C3H5NO3 (P21/c): calculated and measured properties

Volume
- calculated, r2SCAN+rVV10: 8.45 Å³/atom
- expt.: 9.04 Å³/atom (105 K, diffraction)